Computed values

alpha-copper indium selenide | r2SCAN+rVV10 | aggregate shear modulus: 22.9 GPa | E_iso: 61.4 GPa | ν (polycrystalline): 0.341 | C11: 82.1 GPa | C12: 55.5 GPa | C13: 55.7 GPa [experiment: shear modulus = 21.81 GPa (polycrystal, 295 K, from pulse-echo speeds of sound), Young's modulus = 68.8 GPa (chalcopyrite, ultrasound), Poisson's ratio = 0.35 (polycrystal, 295 K, from pulse-echo speeds of sound)]
cubic strontium metagermanate (SrGeO3) (Pm-3m, #221) | BEEF-vdW | aggregate shear modulus: 115 GPa | E_iso: 276 GPa | ν (polycrystalline): 0.197 | C11: 267 GPa | C12: 93.8 GPa | C13: 93.8 GPa
cubic sodium chlorate | r2SCAN | aggregate shear modulus: 15.7 GPa | E_iso: 40.1 GPa | ν (polycrystalline): 0.281 | C11: 58.5 GPa | C12: 16.5 GPa | C13: 16.5 GPa [experiment: shear modulus = 13.8 GPa (cubic, 298 K, Hill average of single-crystal constants, ultrasonic pulse), Poisson's ratio = 0.277 (cubic, 298 K, Hill average of single-crystal constants, resonance), C11 = 49.9 GPa (single crystal, 293 K, ultrasonic), C12 = 14.1 GPa (single crystal, 293 K, ultrasonic)]
rock-salt barium sulphide (Fm-3m, #225) | r2SCAN0 | aggregate shear modulus: 26.9 GPa | E_iso: 67.6 GPa | ν (polycrystalline): 0.256 | C11: 102 GPa | C12: 18.2 GPa | C13: 18.2 GPa
bcc chromium metal | HSE06+D3 | aggregate shear modulus: 123 GPa | E_iso: 273 GPa | ν (polycrystalline): 0.107 | C11: 285 GPa | C12: 31.2 GPa | C13: 31.2 GPa [experiment: shear modulus = 117 GPa (bcc), Young's modulus = 279 GPa (300 K, bulk), Poisson's ratio = 0.21 (293 K), C11 = 339.8 GPa (bcc, 298 K), C12 = 67.8 GPa (bcc, single crystal, 298 K)]
smithsonite (ZnCO3) (R-3c) | r2SCAN | aggregate shear modulus: 59.3 GPa | E_iso: 156 GPa | ν (polycrystalline): 0.317 | C11: 274 GPa | C12: 120 GPa | C13: 91.6 GPa
cubic iron(II) aluminate (FeAl2O4) (Fd-3m, #227) | vdW-DF3-opt2 | aggregate shear modulus: 73.1 GPa | E_iso: 195 GPa | ν (polycrystalline): 0.333 | C11: 250 GPa | C12: 166 GPa | C13: 166 GPa [experiment: shear modulus = 84 GPa (hercynite spinel), Poisson's ratio = 0.324 (spinel, 298 K, Hill average from single-crystal constants, ultrasonic pulse), C11 = 266 GPa (hercynite, spinel, single crystal, 298 K), C12 = 182.5 GPa (single crystal, MHz ultrasonics)]
wulfenite (PbMoO4) (I41/a) | HSEsol | aggregate shear modulus: 27.2 GPa | E_iso: 73.1 GPa | ν (polycrystalline): 0.344 | C11: 117 GPa | C12: 74.2 GPa | C13: 56.1 GPa [experiment: shear modulus = 24 GPa, Young's modulus = 66 GPa, Poisson's ratio = 0.342 (298 K, Hill average from single-crystal elastic constants, ultrasonic pulse), C11 = 109.2 GPa (single crystal), C12 = 63 GPa (wulfenite, single crystal, 298 K), C13 = 53 GPa (ultrasound velocities)]
PbBi2S4 (Pnma) | BEEF-vdW (remark: it relaxed far from the starting structure) | aggregate shear modulus: 15.4 GPa | E_iso: 39.4 GPa | ν (polycrystalline): 0.281 | C11: 40.3 GPa | C12: 15.5 GPa | C13: 5.5 GPa
sylvite (muriate of potash) | PBE+D3 | aggregate shear modulus: 10.1 GPa | E_iso: 25.7 GPa | ν (polycrystalline): 0.274 | C11: 46.1 GPa | C12: 5.3 GPa | C13: 5.3 GPa [experiment: shear modulus = 9.46 GPa (rock salt, single crystal, 298 K, Hill average of single-crystal elastic constants, ultrasonic pulse), Young's modulus = 24 GPa (single crystal, 298 K, forged), Poisson's ratio = 0.28 (rock salt, 298 K, Hill average from single-crystal elastic constants, ultrasonic pulse), C11 = 40.78 GPa, C12 = 6.6 GPa (300 K)]
CeS (Fm-3m) | BLYP | aggregate shear modulus: 43.5 GPa | E_iso: 106 GPa | ν (polycrystalline): 0.216 | C11: 168 GPa | C12: 9.4 GPa | C13: 9.4 GPa
AlB2-type zirconium boride (P6/mmm, #191) | r2SCANh | aggregate shear modulus: 247 GPa | E_iso: 556 GPa | ν (polycrystalline): 0.127 | C11: 594 GPa | C12: 55.1 GPa | C13: 121 GPa [experiment: shear modulus = 221.2 GPa, Young's modulus = 500 GPa (ceramic, 298 K, hot-pressed, transverse direction, some anisotropy, pulse-echo), Poisson's ratio = 0.144 (298 K), C11 = 567.8 GPa (single crystal, 300 K), C12 = 56.9 GPa (single crystal, 300 K), C13 = 120.5 GPa (single crystal, 300 K)]